Calculated properties

Sr2GaTaO6 [I4/m] / r2SCAN / density 7.06 g/cm³ / energy above competing phases -36 meV/atom / cohesive energy 6.17 eV/atom
Ba2AuCl2F3 [Cmme] / HSE06 / calculated least direct gap 3.50 eV
Nd2RuAl3 [R-3m] / PBE / density 6.38 g/cm³ / energy above competing phases 33 meV/atom / states at Fermi level 0.84 per eV per atom
Sr5AuBi3 [P63/mcm] / r2SCAN / density 6.61 g/cm³ / energy above competing phases -46 meV/atom / cohesive energy 3.23 eV/atom / states at Fermi level 0.04 per eV per atom
Ba3PH3 [Pm-3m] / r2SCAN+rVV10 / formation energy -0.62 eV per atom
MgPtO2(OH)2 [Pm] / HSE06+D3 / calculated band gap 3.70 eV
PtAu5In2 [Pmm2] / r2SCAN / shear modulus 21 GPa / Young's modulus 60 GPa
ordered NiSb0.5P1.5 [Pc] / HSE06 / calculated band gap 1.13 eV
LiMn2SnSe4 [I-42m] / PBE / formation energy -0.54 eV per atom
LiNiIn2 [Fm-3m] / r2SCAN / volume 16.1 Å³ per atom
defect chalcopyrite CdAl2S4 [I-4] / an optimally tuned hybrid (PBE-based) / tuned share of exact exchange at short range 34.4 % / spread of the Wannier function that it's tuned on 2.01 Å²
NiZnSb [F-43m] / r2SCAN / volume 17.0 Å³ per atom
Li2PtS2 [Immm] / DD-r2SCANH with spin-orbit coupling / excess of the least direct gap over the band gap by DD-r2SCANH 0.43 eV
BaB2O4 [R-3] / r2SCAN / formation energy -2.89 eV per atom
PbFCl-type BiOBr / r2SCAN / formation energy -1.24 eV per atom; vs experimental value: formation enthalpy -297 kJ/mol
TaIrSi [Pnma] / r2SCAN / density 15.14 g/cm³ / cohesive energy 7.46 eV/atom / states at Fermi level 0.172 per eV per atom
PbAlSnBr7 [P3] / HSE06 / calculated band gap 3.27 eV
MgTa3H5 [Cm] / r2SCAN / volume 9.4 Å³ per atom
Sc2FeSi2 [C2/m] / r2SCAN / magnetic moment 0.00 μB per atom
FePd2Cd [I4/mmm] / r2SCAN / largest atomic moment 3.44 μB / magnetisation 0.71 T / size of the spin polarisation at Fermi level 61 % / lead of parallel spins over the best other order 36 meV per magnetic atom
RhInSn [F-43m] / r2SCAN / bulk modulus 114 GPa
Mg2PtH4 [I4/mmm] / r2SCANh / volume 10.3 Å³ per atom
AgNiF6 [P-1] / r2SCAN+U / formation energy -1.48 eV per atom
CaFeO3 [R3] / r2SCAN / calculated band gap 0.64 eV
NbCl5 [P-1], gap: HSE06, wavelength: 589, thickness: 500 / an independent-particle absorption spectrum (r2SCAN+rVV10, shifted to HSE06's gap) / calculated height of the onset of absorption above the band gap 0.14 eV / spread of the onset of absorption between polarisations 0.06 eV / absorption coefficient at 589 nm 0.00 per μm / limiting solar efficiency of a film 500 nm thick 1.3 % / refractive index at 589 nm 2.25 / birefringence at 589 nm 0.259
MnSO4 [Pmn21] / r2SCAN+U / largest atomic moment 4.27 μB / magnetisation 0.00 T / lead of parallel spins over the best other order -9 meV per magnetic atom; vs experimental value: MnSO4 (Cmcm): ordered moment 4.8 μB (for Mn, 4.2 K, neutron powder diffraction)
Sr2HfGeO6 [I4/m] / PBE0 / magnetic moment 0.00 μB per atom
LiCuNbO4 [C2/c] / r2SCAN / volume 11.4 Å³ per atom
Fe5(OH)3F7 [Cm] / r2SCAN+U / density 4.05 g/cm³ / energy above competing phases 5 meV/atom
FeMoO4Cl [P4/nmm] / r2SCAN+rVV10 / magnetic moment 0.00 μB per atom
Zr3Sn [P63/mmc] / r2SCAN / magnetic moment 0.00 μB per atom
InMo3S3 [P63/m] / r2SCAN / magnetic moment 0.00 μB per atom